tetragonal BaNiC$_2$ in P4/nmm was studied in HSE06 hybrid DFT, where its theoretical least direct gap equals 0.88 eV. AcGaN2 in P4/nmm was studied in r2SCAN meta-GGA, where its volume equals 15 Å³ per atom. tetragonal Hf$_5$TiC$_6$ in P4/mmm was studied in r2SCAN meta-GGA, where its shear modulus equals 193 GPa and its Young's modulus equals 459 GPa. Within r2SCAN meta-GGA, a (112)-oriented tetragonal Ni$_4$Pd$_2$In$_2$N surface in I4/mmm (no spin) is found to have a surface energy of 1.5 J/m². Within r2SCAN meta-GGA, orthorhombic Nb$_3$Rh$_2$B$_4$ in Immm is found to have a density of 8.67 g/cm³, an energy above competing phases of 26 meV/atom, a cohesive energy of 6.81 eV/atom and a states at Fermi level of 0.35 per eV per atom. monoclinic LiY$_2$SbO$_6$ in P2$_1$/c was studied in HSE06 hybrid DFT, where its theoretical least direct gap equals 6.23 eV and its theoretical band gap with spin-orbit coupling equals 6.15 eV. Within r2SCAN meta-GGA, orthorhombic NbCoAl in Cmcm is found to have a density of 6.99 g/cm³, an energy above competing phases of 77 meV/atom, a cohesive energy of 5.29 eV/atom and a states at Fermi level of 0.71 per eV per atom. KMo4O8 in I4/m was studied in r2SCAN+U+rVV10, where its largest atomic moment equals 1.32 μB, its magnetisation equals 0.62 T, its size of the spin polarisation at Fermi level equals 100 % and its lead of parallel spins over the best other order equals 9 meV per magnetic atom. Within HSE06+D3, orthorhombic BaIn$_2$SiSe$_2$S$_4$ in Fdd2 is found to have a volume of 30 Å³ per atom. a (0001)-oriented trigonal VSb$_2$I$_2$ surface in P$\bar{3}$m1 was studied in r2SCAN+D3, where its surface energy equals 0.1 J/m². tetragonal Pb$_2$ThO$_4$ in I4/mmm was studied in r2SCAN+U, where its shear modulus equals 28 GPa and its Young's modulus equals 68 GPa. Within r2SCAN meta-GGA, a (001)-oriented orthorhombic BaIrTe$_3$ surface in Pnma is found to have a surface energy of 0.5 J/m². Within r2SCAN meta-GGA, a (11$\bar{1}$)-oriented monoclinic NaBa$_2$SrCaB$_3$N$_6$ surface in C2/m (remark: may be polar) is found to have a surface energy of 1.1 J/m². Experiment gives NaNbO2 (P63/mmc) a volume of 11.01 Å³/atom (diffraction). hexagonal NaNbO$_2$ in P6$_3$/mmc was studied in r2SCAN meta-GGA, where its volume equals 11 Å³ per atom. In the lab, KCuHfS3 (Cmcm) shows a band gap of 1.7 eV (powder, diffuse reflectance) and an optical gap of 1.7 eV (roughly, at an unstated temperature, by diffuse reflectance, on a powder). orthorhombic KCuHfS$_3$ in Cmcm was studied in HSE06 hybrid DFT, where its theoretical least direct gap equals 1.72 eV, its theoretical band gap with spin-orbit coupling equals 1.69 eV, its density equals 4.83 g/cm³ and its energy above competing phases equals -51 meV/atom. Within r2SCAN meta-GGA, a (101)-oriented tetragonal Pt$_4$Zn surface in I4/m is found to have a surface energy of 1.8 J/m². Within r2SCAN meta-GGA, hexagonal dysprosium oxysulfide in P6$_3$/mmc (remark: 4f moments left out) is found to have a net moment of 0.0 μB per atom. Within r2SCAN meta-GGA, tetragonal KSr$_2$Ti$_3$ON$_5$ in P4/nmm is found to have a volume of 15 Å³ per atom. orthorhombic NbCuSi in Cmcm was studied in r2SCAN meta-GGA, where its net moment equals 0.0 μB per atom. tetragonal TiW$_2$Au in P4/nmm was studied in r2SCAN meta-GGA, where its energy of formation equals -0.2 eV per atom. Within r2SCAN meta-GGA, tetragonal Ba$_2$BiO$_4$ in I4/mmm is found to have a net moment of 0.0 μB per atom. Within r2SCAN+rVV10, a (0001)-oriented hexagonal CsRbPt surface in P6$_3$/mmc (remark: may be polar) is found to have a surface energy of 0.5 J/m². Within r2SCAN meta-GGA, tetragonal Ba$_2$Si$_2$Te in I$\bar{4}$2d is found to have an energy of formation of -0.9 eV per atom. Within r2SCAN+U, orthorhombic K$_2$CuNiO$_4$ in Pmn2$_1$ is found to have a largest atomic moment of 0.87 μB, a magnetisation of 0.00 T and a lead of parallel spins over the best other order of -1 meV per magnetic atom.